rhombohedral AlBN2 (R3m), fixed GaBN2 cell
functional: HSE06
lowest optical phonon at the zone centre (negative if imaginary): 318.4 cm⁻¹

Mn2Pd4InAs (R-3m), on the lattice of Mn2Pd4InSb
functional: r²SCAN
net moment: 1.14 μB per atom

monoclinic Y4CoRhPd (P2/m)
functional: GAM
volume: 23.3 Å³ per atom

tetragonal Ba2AlAgO4 (P4/mmm)
functional: HSE06
energy of formation: -2.36 eV per atom

Cd2Zn3Se5 (I-4m2), +2.4% biaxial strain in the (001) plane
functional: PBEsol
mean electron mass: 0.07 electron masses

rhombohedral KInF3 (R-3)
functional: PBEsol
volume: 18.4 Å³ per atom

trigonal VSn2Pt2S10 (P-3m1)
functional: HSE06+D3(BJ)
largest spin moment on one atom: 1.181 μB

hexagonal Hf4InC2Sb (P-6m2)
functional: PBEsol
density of states within about 0.2 eV of the Fermi level: 0.323 states/eV per atom

orthorhombic ScKSnS4 (Imma)
functional: PET-OMat-S (machine-learned potential)
lowest optical phonon at the zone centre (negative if imaginary): 59.77 cm⁻¹

monoclinic CHN5O3 (Cc), -0.8% axial strain in the [001] direction
functional: r2SCAN+D3(BJ)
volume: 10.9 Å³ per atom
experiment: unstrained CHN5O3 (Cc): volume 11.22 Å³/atom (173 K, diffraction)

rhombohedral Ca2TiRh3 (R-3m)
functional: RPA@r2SCAN
remark: doubtful: it includes the strain energy of another functional's geometry
energy of formation: -0.44 eV per atom

tetragonal Nb5Mo3 (P4/mmm), -0.8% axial strain in the [001] direction
functional: r²SCAN
mean transverse strain: 0.207 %

orthorhombic Nb2Mo5Co (Pmmm)
functional: PET-OMat-S (machine-learned potential)
volume: 15.8 Å³ per atom

trigonal AgAu2CuIn2 (P3m1), fixed NiAu2CuIn2 cell
functional: OFR2
density of states within about 0.2 eV of the Fermi level: 0.229 states/eV per atom

orthorhombic Fe5Al3 (Cmmm), -1.5% axial strain in the [001] direction
functional: HSE06
calculated band gap: 0.00 eV

Mg4La4Al3CdIn4 (P-43m)
functional: PBEsol
energy of formation: -0.31 eV per atom